First-principles data

crystal, symmetry, system, functional, remark, result, lab value
MgCuAs, P63mc, "(10-10) surface, 7.1 Å film", HSE06, -, theoretical lowest direct band-gap energy E_dir 0.708 eV, -
BaPdCl4, Pbcn, "(010) surface, 6.2 Å film", HISS, -, theoretical lowest direct band-gap energy E_dir 3.975 eV, -
In3GaP3Sb, Amm2, "(010) surface, 8.4 Å film", HISS, -, theoretical lowest direct band-gap energy E_dir 1.164 eV, -
GeO2(100) surface, "Pnma, #62", 9.7 Å thick film, GW (G0W0@r2SCAN), -, theoretical lowest direct band-gap energy E_dir 5.970 eV, "bulk GeO2 (rutile, P42/mnm): band gap = 4.68 eV"
KBaHgSb, F-43m, "(110) surface, 8.7 Å film", HSE06, -, theoretical lowest direct band-gap energy E_dir 0.773 eV, -
Ge2SeTe, "Pmc21, #26", "ultrathin sheet, 1 monolayer", HSE06, -, theoretical lowest direct band-gap energy E_dir 1.288 eV, -
BeZnS2(110) surface, "I-42d, #122", 3.6 Å thick film, r2SCAN, -, theoretical lowest direct band-gap energy E_dir 4.314 eV, -
BaCaCdAs2(100) surface, "Cmc21, #36", 6.6 Å thick film, HISS, -, theoretical lowest direct band-gap energy E_dir 1.111 eV, -
Ba2CaAg2S4(010) surface, "C2/m, #12", 4.0 Å thick film, HSE12, -, theoretical lowest direct band-gap energy E_dir 2.976 eV, -
B3 LiCl(110) surface, -, 15.4 Å thick film, HSE06, -, theoretical lowest direct band-gap energy E_dir 7.197 eV, "bulk LiCl (NaCl structure, Fm-3m): band gap = 9.4 eV"
Ga2AlBAs4, Cm, "(010) surface, 7.7 Å film", HISS, -, theoretical lowest direct band-gap energy E_dir 2.071 eV, -
Ca2AsI, "R-3m, #166", -, r2SCAN+rVV10, -, theoretical lowest direct band-gap energy E_dir 2.107 eV, -
CsBi2F7, "Cmmm, #65", -, HISS, -, theoretical lowest direct band-gap energy E_dir 5.441 eV; reciprocal of the direction-averaged inverse hole effective mass 0.695 m_e, -
OsSi2, "Cmce, #64", -, HISS, -, theoretical lowest direct band-gap energy E_dir 1.832 eV, -
Sn2S3Se, "P-1, #2", "ultrathin sheet, 2-layer", HSE06+D3, -, theoretical lowest direct band-gap energy E_dir 2.067 eV, -
AgInS2(100) surface, "Pmn21, #31", 8.2 Å thick film, HSE06, -, theoretical lowest direct band-gap energy E_dir 2.187 eV, bulk AgInS2 (I-42d): band gap = 1.87 eV (300 K)
BaLaS2F(100) surface, "P4/nmm, #129", 4.2 Å thick film, r2SCAN+SOC, -, theoretical lowest direct band-gap energy E_dir 2.712 eV, -
CaBiO2Cl(001) surface, "P21/m, #11", 14.9 Å thick film, GW (G0W0@PBE), doubtful, theoretical lowest direct band-gap energy E_dir 5.171 eV, -
Ag2SiTe3, "P21/c, #14", -, r2SCAN, -, theoretical lowest direct band-gap energy E_dir 1.035 eV, -
CeH2P2O6, "P-3m1, #164", -, rVV10, -, theoretical lowest direct band-gap energy E_dir 1.309 eV, -
Sn2Ge3SeTe4, Imm2, "(100) surface, 8.4 Å film", HSE06, doubtful, theoretical lowest direct band-gap energy E_dir 0.741 eV, -
MgPbSnSe3, "P3m1, #156", -, PBEsol, doubtful: the gap is so narrow that the bands may be crossed or inverted, theoretical lowest direct band-gap energy E_dir 0.117 eV, -
AgZnInTe3, "Cm, #8", -, r2SCAN, -, theoretical lowest direct band-gap energy E_dir 0.533 eV, -
Rb2CuAuCl6(100) surface, "I4/mmm, #139", 14.0 Å thick film, N12-SX, -, theoretical lowest direct band-gap energy E_dir 1.608 eV, -